Calculated properties

Crystal & Symmetry & System & Functional & Theoretical smallest direct gap [eV] & lab value \\
\hline
MgZn4O5 & C2/m & +0.75% uniaxial strain along [001] & PBEsol & 1.670 & Zn0.8Mg0.2O (alloy, Fm-3m): smallest direct gap 4.73 eV (film, abstract says band gap) \\
TiSn₃S₅Se₃ & No. 156 & - & HSEsol & 1.081 & - \\
lithium orthovanadate & No. 31 & (001) biaxial strain, ε = -0.75% & PBE & 4.034 & unstrained Li3VO4 (Pmn21): optical gap 3.87 eV (single crystal, UV-visible transmission edge) \\
LuYO₃ & No. 194 & ε_[0001] = -1.2%, uniaxial & PBE & 3.161 & - \\
chalcopyrite magnesium silicon nitride & No. 122 & ε_[001] = +0.8%, uniaxial & HSE06 & 4.949 & MgSiN2 (Pna21): smallest direct gap 6.35 eV (film, optical transmittance) \\
BiSbSTe2 & - & sheet & HSE06@PBE & 1.384 & - \\
PbMgO₂ & No. 129 & uniaxial [001] strain of +1.6%, laterally clamped & PBE+D3 & 1.828 & - \\
delafossite copper indium oxide & No. 166 & - & PBEsol & 0.691 & - \\
BiOBr & Pnma & - & HSE06@PBE & 3.811 & BiOBr (P4/nmm): smallest direct gap 3.0 eV (293 K, optical absorption) \\
ScBN₂ & No. 160 & - & WC & 2.553 & - \\
MgZn5O6 & R3 & +1.5% biaxial strain in the (10-10) plane & PBEsol & 0.997 & - \\
WMoS2Se2 & P3m1 & - & optB88-vdW & 1.346 & WMoS2Se2 (alloy, P63/mmc): optical gap 1.74 eV (nanostructure, UV-Vis absorbance) \\